DFT results

| Compound | Method | Result | observed |
|---|---|---|---|
| covellite copper(II) sulfide | r²SCANh | cell volume per atom 17 Å³ per atom | volume = 17.04 Å³/atom (diffraction) |
| honeycomb sodium iridate | PBEsol | Ir spin moment 0.44 μ_B | ordered moment = 0.22 μB (for Ir, zigzag order, neutron diffraction) |